How well do first-principles methods describe C4H5N3S (P21/c)?

Volume. Calculations give 10.63 Å³/atom with r2SCAN+rVV10. In the lab it is 11.17 Å³/atom (150 K, diffraction).